Calculated properties

TiNi$_3$Al$_2$(11$\bar{2}$0) slab (P$\bar{3}$m1, No. 164), 4.1-Å-thick slab / DFT (PBEsol) / work function: 4.64 eV
Cd$_2$Hg$_3$SeTe$_4$ (Imm2, No. 44) / MACE-MPA-0 (machine-learned potential) / bulk modulus: 35 GPa
Hf$_2$GeSiTe$_2$ (P$\bar{4}$m2, No. 115), O$_{\mathrm{i}}^{0}$ defect, pure-element reservoirs, 24-atom supercell / DFT (PBE) (remark: doubtful: it includes the strain energy of another functional's geometry) / ΔE$_f$: -2.10 eV
B$_2$NAs(010) slab (C2/m, No. 12), 3.9-Å-thick slab / DFT (PBE) / γ$_{surf}$: 1.13 J/m²
Ru2CuAl6 (C2/m), (100) surface, 12.5 Å film / WC / density of states within about 0.2 eV of the Fermi energy: 0.368 states/eV per atom
Fe$_6$Co$_5$Ni (Cmmm, No. 65) / EAM (force field) / atomic volume: 11.4 Å3/atom
PtNi$_3$Al$_4$ (P4/mmm, No. 123), V$_{\mathrm{Al}}^{0}$ defect (13-fold site), 32-atom host supercell / r2SCAN meta-GGA / density of states within about 0.4 eV of the Fermi energy: 0.422 states/eV per atom
LiPS$_3$ (C2/m, No. 12) / DFT (PBE) / length of lattice vector a: 11.29 Å / b lattice parameter: 7.169 Å / unit-cell parameter c: 6.756 Å; vs experimental value: a = 11.116, b = 7.007, c = 6.525 Å (powder diffraction, on the paper's own axes)